At the r²SCAN level, Ba2RuNbO6 [I4/mmm] shows a calculated energy band gap of 0.00 eV.
According to r²SCAN, LaHfP2 [R-3m] has a calculated energy band gap of 0.00 eV.
At the LDA level, TaNbO5 [Pm] shows a calculated energy band gap of 1.60 eV.
According to HSE06, Mn4CoPtNi4 [P4/m, tetragonal] (+3% biaxial strain in the (001) plane) (remark: not the ground state) has a calculated energy band gap of 0.00 eV.
According to optB88-vdW, Ga3N2Sb [R32] has a calculated energy band gap of 1.04 eV.
At the RS-DDH level, C7H7ClN2O [P-1, triclinic] shows a calculated energy band gap of 5.07 eV.
According to PBEsol+DMFT, hexagonal SrNiO3 [P63/mmc] (+0.8% biaxial strain in the (11-20) plane) has a calculated energy band gap of 1.94 eV.
At the vdW-DF3-opt2 level, aluminum diboride (AlB2) [P6/mmm, hexagonal] shows a calculated energy band gap of 0.00 eV.
At the HSE06+D3(BJ) level, Ga2AlN2Sb [P63mc, hexagonal] shows a calculated energy band gap of 0.00 eV.
According to DD-RSH-CAM, ordered Sc0.125Al0.75Ga0.125N [P3m1, trigonal] (+3.6% uniaxial strain along [0001], other dimensions held) has a calculated energy band gap of 4.43 eV.
At the MS1 level, Rh7Ge [Pmm2] shows a calculated energy band gap of 0.00 eV.
At the HSE06 level, PtPd15 [P-6m2, hexagonal] (on the lattice of PtAu15) shows a calculated energy band gap of 0.00 eV.
At the PBE0 level, KYHfTiO6 [F-43m, cubic] (at 2 GPa) shows a calculated energy band gap of 4.54 eV.
At the TPSSh level, potassium tetrachloroaurate (KAuCl4) [C2/c, monoclinic] (on the lattice of RbAuCl4) shows a calculated energy band gap of 2.87 eV.
According to r²SCAN, Ge5Se7 [C2/m] (+3% uniaxial strain along [100], other dimensions held) has a calculated energy band gap of 0.00 eV.
According to r²SCAN, ordered SnS0.75Te0.25 [C2/c, monoclinic] has a calculated energy band gap of 0.00 eV.
According to HSE06, ScTe2 [Immm, orthorhombic] has a calculated energy band gap of 0.00 eV.
At the DD-RSH-CAM level, ordered In0.25Ga0.75N [R3m, rhombohedral] shows a calculated energy band gap of 1.80 eV. Measurements on In0.25Ga0.75N (alloy, wurtzite, P63mc) find a band gap of 2.71 eV (film, spectroscopic ellipsometry).
At the MS2 level, KOsAlH6 [P312, trigonal] shows a calculated energy band gap of 2.62 eV.
According to HSE12, NbAs [Pnma] has a calculated energy band gap of 0.00 eV. In the lab, NbAs (I41md) shows a band gap of 0 eV (a metal, no gap).
At the HSE06 level, Ge3Si2C [P3m1] (at 8 GPa) shows a calculated energy band gap of 0.00 eV.
According to evGW0@r2SCAN, CaSe2 [C2/c, monoclinic] has a calculated energy band gap of 1.87 eV.
According to MN12-SX, Al8N2P4SbAs [Fmm2, orthorhombic] has a calculated energy band gap of 1.06 eV.
According to HSE06, Ca2V3O8 [C2/m, monoclinic] (+0.75% biaxial strain in the (001) plane) has a calculated energy band gap of 2.51 eV.
At the r²SCAN level, CoPd4 [I4/m] (spins alternating (101) planes) shows a calculated energy band gap of 0.00 eV.
At the PBEsol level, BaPbRhGe2 [I4mm, tetragonal] shows a calculated energy band gap of 0.00 eV.
According to HSE06, Hf4AuGeC2 [P-6m2, hexagonal] (-1.5% biaxial strain in the (0001) plane) has a calculated energy band gap of 0.00 eV.
At the HSE06+D3 level, Li2TeCl6 [P-31m, trigonal] (+4.5% uniaxial strain along [1-100], other dimensions held) shows a calculated energy band gap of 3.52 eV.
According to r2SCANh, Y2ZnHfO6 [C2/m] has a calculated energy band gap of 5.13 eV.
According to LDA (VWN), Ag2CuSn [P4/mmm] has a calculated energy band gap of 0.00 eV.
According to B1WC, K2PdF3Br [Amm2, orthorhombic] has a calculated energy band gap of 2.49 eV.
At the PBEsol level, ordered Hf1.5Ti0.5CS [P-3m1, trigonal] (-1.2% biaxial strain in the (0001) plane) shows a calculated energy band gap of 0.00 eV.